Compound & Space group & Theory & Remark & Result & experimental value \\
\hline
ZnAl2O4 spinel & Fd-3m & RPBE & without LO-TO splitting & highest optical phonon frequency at Γ 721 cm⁻¹ & highest zone-centre phonon = 758 cm⁻¹ (single crystal, Raman) \\
antifluorite Li2Se & Fm-3m & HSE06 hybrid DFT & - & calculated minimum direct band gap 4.37 eV & - \\